Compound & Space group & Case & Theory & Remark & Result & expt. \\
\hline
MnCoB2 & Pmn21 & -2.4% uniaxial strain along [001] & DFT (PBE) & - & V/N 8.0 Å^3/atom & - \\
tetragonal BaPbTi$_{2}$O$_{6}$ & No. 123 & - & SevenNet-l3i5 (machine-learned potential) & - & E$_{f}$ -2.68 eV atom⁻¹ & - \\
InAlN2 & P3m1 & +1.5% biaxial strain in the (0001) plane & DFT (PBE) & - & V/N 13.5 Å^3/atom & - \\
hexagonal indium monosulfide & No. 194 & at 2 GPa & PBE+D3(BJ) & - & cell length a 3.825 Å; unit cell dimension c 15.73 Å; D$_{calc}$ 4.892 g/cm3; mean distance to the closest neighbouring atom 2.513 Å; average of the 3 shortest interatomic distances from the S site 2.513 Å & InS (orthorhombic, Pnnm) at ambient pressure: density = 5.2 g/cm³ (298 K) \\
MnFeAs & P4/nmm & -1.5% uniaxial strain along [110] & LAK & - & net spin moment 0.00 Bohr magnetons per atom & - \\
wurtzite GaP & P63mc & +4.5% biaxial strain in the (11-20) plane & DFT (PBEsol) & without LO-TO splitting & highest phonon wavenumber at q = 0 (without LO–TO splitting) 338 1/cm & unstrained GaP (zinc blende, F-43m): highest zone-centre phonon = 367 cm⁻¹ (Raman spectroscopy) \\
monoclinic ordered Si$_{0.5}$Ge$_{0.5}$ & No. 8 & - & DFT (r2SCAN) & - & V/N 21.5 Å^3/atom & - \\
rhombohedral Zr$_{2}$CN & No. 166 & +0.5% biaxial strain in the (0001) plane & DFT (PBEsol) & - & cell length a 3.280 Å; unit cell dimension c 15.95 Å; D$_{calc}$ 6.989 g/cm3; mean distance to the closest neighbouring atom 2.311 Å; distance from nitrogen to the closest atom in its first coordination shell 2.319 Å; longest N bond length in the first coordination shell 2.319 Å & - \\
orthorhombic silver phosphide & No. 25 & - & DFT (r2SCAN) & doubtful & Fermi-surface average of v$_{F}$ 8.039 10⁵ m/s & - \\
trigonal ScInAlN$_{3}$ & No. 156 & on the lattice of ScGaAlN3 & DFT (PBE) & - & computed band gap E$_{g}$ 1.71 eV & - \\
TiVO3 & R3c & -2.4% biaxial strain in the (11-20) plane & DFT (PBE) & doubtful & energy relative to the unstrained structure 4.900 meV per atom & - \\
hexagonal InSn & No. 194 & +1% biaxial strain in the (11-20) plane, other dimensions held & DFT (PBEsol) & - & lowest q = 0 optical phonon frequency ν$_{opt}$ (minus sign if imaginary) 70.59 1/cm & - \\
tetragonal Ba$_{2}$BiNbO$_{6}$ & No. 123 & at 3 GPa & DFT (LDA) & - & N(E) within ~0.2 eV of E$_{F}$ 0.131 states/eV per atom & - \\
orthorhombic Hg$_{2}$SnS$_{2}$Te & No. 44 & - & DFT (PBEsol) & - & N(E) within ~0.2 eV of E$_{F}$ 0.315 states/eV per atom & - \\
orthorhombic NbW$_{3}$Se$_{8}$ & No. 44 & -2% biaxial strain in the (010) plane & PBE+D3(BJ) & - & energy relative to the unstrained structure 12.07 meV per atom; direction-averaged in-plane stress σ$_{ip}$ (positive for tension) -4.866 GPa & - \\
orthorhombic Rb$_{2}$NiTe$_{2}$ & No. 71 & +3% shear strain between [100] and [010] & r2SCAN+rVV10 & - & computed minimum direct band gap 1.001 eV & - \\
tetragonal ruthenium dioxide & No. 141 & - & DFT (PBE) & - & N(E) within ~0.2 eV of E$_{F}$ 0.668 states/eV per atom & - \\
monoclinic GeSi$_{2}$O$_{6}$ & No. 5 & +1% biaxial strain in the (100) plane & DFT (LDA) & - & average electron effective mass 0.56 m0 & - \\
trigonal MgSnAs$_{2}$ & No. 156 & - & DFT (r2SCAN) & - & computed band gap E$_{g}$ 0.00 eV & - \\
orthorhombic Hf$_{2}$TiMoSi$_{4}$ & No. 47 & at 12 GPa & DFT (r2SCAN) & - & cell length a 3.617 Å; cell parameter along the b axis 4.371 Å; unit cell dimension c 7.419 Å; D$_{calc}$ 8.679 g/cm3; mean distance to the closest neighbouring atom 2.559 Å & - \\
monoclinic PtPdTe$_{2}$S$_{2}$ & No. 10 & - & AM05 & doubtful: it includes the strain energy of another functional's geometry & E$_{f}$ -0.30 eV atom⁻¹ & - \\
orthorhombic Y$_{3}$Fe$_{3}$Sb$_{4}$ & No. 43 & - & DFT (PBE) & - & V/N 22.3 Å^3/atom & - \\
rhombohedral Ga$_{2}$CS & No. 160 & - & MS2 & - & lowest q = 0 optical phonon frequency ν$_{opt}$ (minus sign if imaginary) 99.21 1/cm & - \\
HfTiGe2O8 & I-42m & - & MACE-MPA-0 (machine-learned potential) & - & V/N 10.6 Å^3/atom & - \\
orthorhombic Ba$_{2}$CaTi$_{3}$O$_{9}$ & No. 38 & - & MACE-MPA-0+D3(BJ) (machine-learned potential) & - & V/N 12.6 Å^3/atom & - \\
orthorhombic ordered Ge$_{0.875}$Si$_{0.125}$ & No. 38 & - & DFT (r2SCAN) & - & computed minimum direct band gap 0.471 eV & - \\
monoclinic PdNi$_{3}$Si$_{4}$ & No. 6 & - & MACE-MPA-0 (machine-learned potential) & - & V/N 12.8 Å^3/atom & - \\
trigonal ZrMoS$_{3}$Te & No. 156 & - & PBE+D3(BJ) & - & cell length a 3.319 Å; unit cell dimension c 12.79 Å; D$_{calc}$ 5.592 g/cm3; mean distance to the closest neighbouring atom 2.541 Å & - \\
trigonal GaSbI & No. 164 & - & vdW-DF-C09 & - & V/N 29.4 Å^3/atom & - \\
orthorhombic ordered Cd$_{0.5}$Zn$_{0.5}$S$_{0.5}$Se$_{0.5}$ & No. 25 & +2.4% uniaxial strain along [010] & Stillinger-Weber (force field) & - & energy relative to the unstrained structure 4.167 meV per atom; uniaxial stress (+ tensile, − compressive) 2.339 GPa & - \\
rhombohedral CsCrS$_{2}$ & No. 166 & - & DFT (PBE) & - & V/N 23.3 Å^3/atom & - \\
tetragonal ordered LiCl$_{0.5}$I$_{0.5}$ & No. 99 & - & rev-vdW-DF2 & - & lowest q = 0 optical phonon frequency ν$_{opt}$ (minus sign if imaginary) 114.6 1/cm & - \\